[GGA-PBEsol] orthorhombic Na₂SiO₃ (space group Cmc2₁), (010) plane strained biaxially by +2.4%, remaining dimensions unchanged: energy relative to the unstrained cell = 6.001 meV/atom, mean in-plane stress, positive in tension = 3.247 GPa
[GGA-PBEsol] hexagonal NbWCo₄ (space group P6̄m2), sheared by +2.4% between the [0001] and [11̄00] axes: density of states within about 0.4 eV of the Fermi level = 1.483 states/eV per atom, energy relative to the unstrained cell = 2.048 meV/atom, shear stress = 2.282 GPa
[PBE+D3(BJ)] Zn2PBr (space group R3m): volume = 23.3 Å³ per atom
[MACE-MPA-0 (machine-learned potential)] CoTi (space group Pm-3m), on the lattice of CoFe: bulk modulus = 241 GPa [measured: unstrained CoTi (Pm-3m): bulk modulus = 154 GPa]
[r²SCAN] orthorhombic InGa₂As₂Sb (space group Imm2), (001)-plane biaxial strain: +1%: volume = 26.8 Å³ per atom
[r2SCAN+D3(BJ)-ATM] orthorhombic WTiO₄ (space group Imm2), (001)-plane biaxial strain: +1.2%: density of states within about 0.2 eV of the Fermi level = 0.284 states/eV per atom
[optB88-vdW] monoclinic MoNbTi₂O₈ (space group C2/m), pressurized to 4 GPa: density of states within about 0.4 eV of the Fermi level = 0.417 states/eV per atom, spin polarisation near the Fermi level = 23.05 %, largest spin moment on one atom = 1.242 μB
[PET-OMat-S (machine-learned potential)] orthorhombic Al₄N₃P (space group Amm2): volume = 12.9 Å³ per atom
[LDA] rhombohedral Sn₂C₃Si₃ (space group R3m): energy of formation = 0.40 eV per atom
[GGA-PBE] hexagonal TaAs (space group P6₃/mmc): bulk modulus = 172 GPa
[GGA-PBEsol] MoAl12 (space group Im-3), +0.75% shear strain between [110] and [001]: mean distance to the nearest neighbour = 2.715 Å, shortest distance from Mo to its first shell of neighbours = 2.711 Å, longest distance from Mo to its first shell of neighbours = 2.720 Å
[GW (G₀W₀@PBE)] wurtzite ZnS (space group P63mc): computed smallest direct gap = 3.400 eV [measured: band gap = 3.91 eV (2H, 2 K, gap at Gamma)]
[LDA] cubic As (space group Pm3̄m): volume = 19.9 Å³ per atom [measured: As (R-3m): volume = 21.52 Å³/atom (299 K, diffraction)]
[GGA-PBEsol] wurtzite InAs (space group P63mc): lowest optical phonon at the zone centre (negative if imaginary) = 36.87 cm⁻¹
[GGA-PBEsol] Ta5V2C6Si (space group R3m): computed band gap = 0.00 eV
[SevenNet-l3i5 (machine-learned potential)] monoclinic SrTeO₃ (space group P2₁/m): volume = 17.1 Å³ per atom [measured: SrTeO3 (C2): volume = 17.89 Å³/atom (295 K, diffraction)]
[SevenNet-0 (machine-learned potential)] TiTaNbN3 (space group Imm2), +2.4% biaxial strain in the (010) plane: energy relative to the unstrained cell = 19.05 meV/atom, mean in-plane stress, positive in tension = 10.95 GPa
[GGA-PBEsol] Cd₂PCl, freestanding sheet, ε_yy = +2.4%, other strain components zero, y in-plane and ⊥ shortest lattice vector (remark: doubtful): work function = 4.71 eV
[GFN1-xTB (tight binding)] tetragonal ordered Sn₀.₁₂₅Si₀.₃₇₅Ge₀.₅ (space group P4̄m2), uniaxial [001] strain of -1.6% (remark: doubtful: the gap is so narrow that the bands may be inverted): hole mass (harmonic mean over directions) = 0.131 m_e
[PET-OMat-S (machine-learned potential)] tetragonal CdSc₂Te₄ (space group I4̄), uniaxial [001] strain of -3%: volume = 37.7 Å³ per atom
[revPBE] cubic BaTiO3 (space group Pm-3m): computed smallest direct gap = 1.883 eV [measured: band gap = 3.41 eV (thermal gap from high-temperature equilibrium conductivity (above 600 C), conductivity minimum vs PO2)]
[GGA-PBEsol] tetragonal KCdAs (space group P4/nmm), same cell size and shape as KMnAs: mean distance to the nearest neighbour = 2.868 Å, mean distance from the Cd site to its 4 nearest neighbours = 2.718 Å
[GGA-PBE] rhombohedral In₂Ga₂Sb₃P (space group R3m), (0001)-plane biaxial strain: +1%: density of states at the Fermi level = 0.114 states/eV per atom, energy relative to the unstrained cell = 1.546 meV/atom, mean in-plane stress, positive in tension = 0.848 GPa
[GGA-PBEsol] KAgH2O2 (space group Pm): lattice constant a = 3.060 Å, lattice constant b = 4.101 Å, lattice constant c = 6.417 Å, density = 3.833 g/cm³, mean distance to the nearest neighbour = 1.462 Å, β of the conventional cell = 103.2 °